| compound | space group | case | functional | remark | result | observed |
|---|---|---|---|---|---|---|
| Sc2InAlN4 | P2/m | - | r²SCAN | doubtful: it includes the strain energy of another functional's geometry | enthalpy of formation -1.34 eV per atom | - |
| ordered Rb0.5K0.5MgF3 | Fm-3m | - | SevenNet-l3i5 (machine-learned potential) | - | VRH shear modulus G 41.68 GPa; modulus of elasticity (Hill average) 102.9 GPa; elastic tensor component C11 115.8 GPa; elastic tensor component C12 39.05 GPa; elastic tensor component C44 44.05 GPa; Poisson's ratio (Voigt–Reuss–Hill average) 0.235 | - |
| ordered Si2.5Ge0.5C2 | P3m1 | pressurized to 12 GPa | r²SCAN | - | D(E) averaged from about 0.2 eV below to about 0.2 eV above EF 0.165 states/eV per atom | - |
| ordered Sn0.625Si0.375 | P1 | - | GGA-PBEsol | - | mean atomic volume 25.6 Å³ per atom | - |
| TiTaSiGe | Pmmm | - | PET-OMat-S (machine-learned potential) | - | mean atomic volume 16.0 Å³ per atom | - |
| C14 Laves phase TiFe2 | P63/mmc | -2.4% biaxial strain in the (0001) plane | RPBE | doubtful | net spin moment 0.89 μB/atom | - |
| cubic CsPbF3 | Pm-3m | - | GGA-PBEsol | - | unit-cell edge length a 4.815 Å; density 5.909 g/cm³; average nearest-neighbor distance 2.607 Å | a = 4.81 Å (perovskite, high-temperature form), density 6 g/cm³ |
| SnWO5 | I4mm | pressurized to 20 GPa | r²SCAN | - | mean atomic volume 15.0 Å³ per atom | - |
| alpha-NaFeO2-type KBiS2 | - | - | GGA-PBE | - | unit-cell edge length a 4.158 Å; lattice parameter c 22.34 Å; density 4.649 g/cm³; average nearest-neighbor distance 2.959 Å | a = 4.129, c = 22.09 Å (293 K, diffraction) |
| PbZn2PSb | P4mm | pressurized to 1 GPa | r²SCAN | - | mean atomic volume 24.9 Å³ per atom | - |
| zinc blende InP | F-43m | (110) in-plane biaxial strain of +2.4%, no out-of-plane cell relaxation | vdW-DF-cx | - | computed Eg^dir 0.161 eV | unstrained InP (F-43m): band gap 1.35 eV (300 K) |
| SrPbO3 | Pm-3m | - | AM05 | - | isotropic aggregate VP 5.264 km s⁻¹; shear sound speed (polycrystalline) 2.944 km s⁻¹; ΘD (elastic) 391.2 K | - |
| Pb2HfTiO6 | Pmm2 | -1% biaxial strain in the (001) plane | PET-MAD-S 1.6 (machine-learned potential) | without LO-TO splitting | highest Γ-point phonon frequency 731 cm⁻¹ | - |
| ordered Ge0.75Si1.25C | Pm | -1.6% isotropic strain within the (100) plane | r²SCAN | doubtful | elastic strain energy 5.079 meV per atom | - |
| MoO3-II | P2_1/m | uniaxial strain ∥ [010]: +1.6% | r2SCAN+rVV10 | - | elastic strain energy 2.376 meV per atom; σ_uniaxial (tensile > 0) 3.928 GPa | - |
| ordered Ge0.625Si0.375 | P3m1 | uniaxial strain ∥ [0001]: -3.6% | GGA-PBEsol | - | elastic strain energy 14.62 meV per atom; σ_uniaxial (tensile > 0) -5.882 GPa | - |
| ordered Mg0.75Cd0.25O | Cm | - | GGA-PBEsol | - | harmonic mean of the directional hole effective masses 2.253 m0 | - |
| bct Sn | I4/mmm | - | LDA+SOC | - | elastic tensor component C13 55.84 GPa; elastic tensor component C33 76.49 GPa; elastic tensor component C44 13.92 GPa; Poisson's ratio (Voigt–Reuss–Hill average) 0.399; isotropic aggregate VP 3.113 km s⁻¹; shear sound speed (polycrystalline) 1.274 km s⁻¹ | Sn (I41/amd): longitudinal speed of sound 3380 m/s (293 K), transverse speed of sound 1670 m/s (298 K, rolled); Sn (beta (white tin), I41/amd): Poisson's ratio 0.33 |
| Na3InF6 | Fm-3m | pressurized to 10 GPa | GGA-PBEsol | - | unit-cell edge length a 8.045 Å; density 3.798 g/cm³; average nearest-neighbor distance 2.172 Å; shortest In–X distance (X in the first shell) 2.001 Å; longest In–X distance (X = first-shell neighbor) 2.001 Å; volume change -14.00 % | - |
| Fe2Pt3AuNi2 | Pmm2 | - | SCAN | doubtful: it includes the strain energy of another functional's geometry | enthalpy of formation -0.26 eV per atom | - |
| NaMn7O7F | P3m1 | uniaxial strain ∥ [0001]: -1.6% | GGA-PBEsol | not the ground state | net spin moment 2.19 μB/atom | - |
| RuCoNi | P3m1 | - | GGA-PBEsol | - | DOS at the Fermi level 1.483 states/eV per atom; mean magnitude of the group velocity on the Fermi surface 2.842 10⁵ m/s; spin polarisation near the Fermi level -26.67 %; largest atomic spin magnetic moment 1.383 μB | - |
| monoclinic ZrO2 | P21/c | -1% uniaxial strain along [001] | GGA-PBE | doubtful | harmonic mean of the directional hole effective masses 2.696 m0 | - |
| Mo4AlCP2 | P-3m1 | - | SevenNet-0 (machine-learned potential) | - | mean atomic volume 14.3 Å³ per atom | - |